DFT results

DSH run on CaBeAsH (#156), same cell size and shape as SrBeAsH finished: computed E_gap = 2.32 eV
HSE06 hybrid DFT run on TiV5 (#12) (remark: doubtful: it relaxed to a cell whose proportions differ from the given one's by over 8%) finished: lowest Γ-point phonon frequency excluding acoustic modes (imaginary reported as negative) = 105.8 1/cm
HSE03 run on NiAs-type SnCu (remark: without LO-TO splitting) finished: highest Γ-point phonon frequency = 223 1/cm
r²SCAN+D3(BJ) run on Be2Zn2SeS3 (#5) finished: ⟨ε∞⟩ = 5.434, mean long-wavelength refractive index = 2.331
HSE06 hybrid DFT run on AlVW (#156) (remark: doubtful: it includes the strain energy of another functional's geometry) finished: formation energy = -0.22 eV atom⁻¹
r2SCAN meta-GGA run on SrCu4As2 (#166) finished: lowest Γ-point phonon frequency excluding acoustic modes (imaginary reported as negative) = 59.22 1/cm
HSE06 hybrid DFT run on cubic SrF2 (Fm-3m) finished: computed E_gap = 9.02 eV
WC run on Mo2Al3 (#43) finished: average DOS within approximately ±0.2 eV of the Fermi level = 0.685 states/eV per atom
DFT (PBEsol) run on HfPdNi2Ge2 (#99), +3% (001) biaxial strain, out-of-plane dimension fixed (remark: doubtful) finished: Drude plasma energy ħω_p along the c axis = 2.715 eV
DFT (PBEsol) run on L10 AuCu, uniaxial strain ε = -2.4% along [001] finished: lowest Γ-point phonon frequency excluding acoustic modes (imaginary reported as negative) = 151.5 1/cm
SevenNet-0 (machine-learned potential) run on SrRuNi (#74) finished: G_VRH = 28.07 GPa, polycrystalline Young's modulus (Hill) = 77.08 GPa, Poisson's ratio (Voigt–Reuss–Hill average) = 0.373, aggregate compressional wave velocity VP = 4.331 km/s, speed of sound (shear waves, polycrystal) = 1.948 km/s, Debye characteristic temperature from elastic data = 247.2 K
DFT (PBEsol) run on W4CuAgAl6 (#12) finished: average DOS within approximately ±0.4 eV of the Fermi level = 0.544 states/eV per atom, G_VRH = 63.98 GPa, polycrystalline Young's modulus (Hill) = 170.8 GPa, Poisson's ratio (Voigt–Reuss–Hill average) = 0.335, aggregate compressional wave velocity VP = 5.072 km/s, speed of sound (shear waves, polycrystal) = 2.528 km/s
PET-MAD-S 1.6 (machine-learned potential) run on Y3CuZrS7 (P63mc) (remark: without LO-TO splitting) finished: highest Γ-point phonon frequency = 396 1/cm
r2SCAN meta-GGA run on CuGaSeTe (#24), +2.4% (100) biaxial strain finished: maximum distance from Ga to its first-shell neighbors = 2.631 Å, out-of-plane strain normal to (100) = -2.693 %
r2SCAN meta-GGA run on Hf2WN (#71) finished: average DOS within approximately ±0.2 eV of the Fermi level = 0.548 states/eV per atom, mean Fermi velocity ⟨vF⟩ = 3.313 10⁵ m/s
r²SCAN+rVV10 run on carbon monoxide (#198) (remark: without LO-TO splitting) finished: highest Γ-point phonon frequency = 2184 1/cm; vs experimental value: highest zone-centre phonon 2139 cm⁻¹ (Raman scattering)